{"compound": "Li2CrF6", "space_group": "P42/mnm", "method": "DFT (PBEsol)", "a [Å]": 4.572, "c [Å]": 8.830, "crystallographic density Dx [g/cc]": 3.236, "mean nearest-neighbour (NN) spacing [Å]": 1.864}
{"compound": "HfZr3Mo2N6", "space_group": "P-3m1, trigonal", "method": "DFT (PBEsol)", "a [Å]": 3.007, "c [Å]": 17.23, "crystallographic density Dx [g/cc]": 8.956, "mean nearest-neighbour (NN) spacing [Å]": 2.229}
{"compound": "Sr2HfPbO6", "space_group": "Fm-3m, cubic", "system": "at 4.5 GPa", "method": "r2SCAN meta-GGA", "a [Å]": 8.255, "crystallographic density Dx [g/cc]": 7.755, "mean nearest-neighbour (NN) spacing [Å]": 2.211, "shortest bond length from O to its first coordination sphere [Å]": 2.024, "distance from O to its farthest first-shell neighbor [Å]": 2.104, "relative change in volume ΔV/V0 [%]": -2.688}
{"compound": "In2Sn2O7", "space_group": "Fd-3m, cubic", "system": "at 6 GPa", "method": "r2SCAN meta-GGA", "a [Å]": 10.15, "crystallographic density Dx [g/cc]": 7.353, "mean nearest-neighbour (NN) spacing [Å]": 2.072, "mean distance between the tin site and the 6 closest atoms [Å]": 2.025}
{"compound": "Sc2InAlN4", "space_group": "C2/m, monoclinic", "system": "+2.4% uniaxial strain along [100]", "method": "DFT (PBE)", "a [Å]": 10.60, "b [Å]": 3.177, "c [Å]": 5.500, "crystallographic density Dx [g/cc]": 5.263, "mean nearest-neighbour (NN) spacing [Å]": 2.173, "shortest bond length from In to its first coordination sphere [Å]": 2.251}
{"compound": "perovskite CsCdF3", "method": "DFT (PBEsol)", "a [Å]": 4.457, "crystallographic density Dx [g/cc]": 5.669, "mean nearest-neighbour (NN) spacing [Å]": 2.413, "experiment": "a = 4.465 Å (295 K, X-ray diffraction), density 5.639 g/cm³ (perovskite (cubic), 298 K, X-ray)"}
{"compound": "alpha-Si3N4", "method": "DFT (PBEsol)", "a [Å]": 7.774, "c [Å]": 5.635, "crystallographic density Dx [g/cc]": 3.160, "mean nearest-neighbour (NN) spacing [Å]": 1.732, "shortest bond length from Si to its first coordination sphere [Å]": 1.726, "distance from Si to its farthest first-shell neighbor [Å]": 1.753, "experiment": "a = 7.8 Å (α, hexagonal), density 3.18 g/cm³ (α, ceramic, sintered)"}
{"compound": "SmPtCoGe2", "space_group": "P4/nmm, tetragonal", "method": "DFT (PBE)", "a [Å]": 4.157, "c [Å]": 10.36}
{"compound": "Sr2HfTiO6", "space_group": "P4/mmm, tetragonal", "system": "at 3 GPa", "method": "DFT (PBE)", "a [Å]": 4.035, "c [Å]": 8.003, "crystallographic density Dx [g/cc]": 6.340, "mean nearest-neighbour (NN) spacing [Å]": 2.141, "shortest bond length from Ti to its first coordination sphere [Å]": 1.923, "distance from Ti to its farthest first-shell neighbor [Å]": 2.018}
{"compound": "GeSi2O6", "space_group": "C222, orthorhombic", "system": "-1% biaxial strain in the (001) plane", "method": "DFT-LDA", "a [Å]": 5.060, "b [Å]": 8.895, "c [Å]": 5.716, "crystallographic density Dx [g/cc]": 2.902, "mean nearest-neighbour (NN) spacing [Å]": 1.619, "shortest bond length from O to its first coordination sphere [Å]": 1.603}
{"compound": "Co2NiSi6", "space_group": "Fmmm, orthorhombic", "method": "DFT (PBE)", "a [Å]": 5.380, "b [Å]": 5.382, "c [Å]": 16.18, "crystallographic density Dx [g/cc]": 4.891, "mean nearest-neighbour (NN) spacing [Å]": 2.319}
{"compound": "HfSiC2", "space_group": "P63mc, hexagonal", "method": "DFT (PBEsol)", "a [Å]": 3.280, "c [Å]": 11.11, "crystallographic density Dx [g/cc]": 7.396, "mean nearest-neighbour (NN) spacing [Å]": 1.963}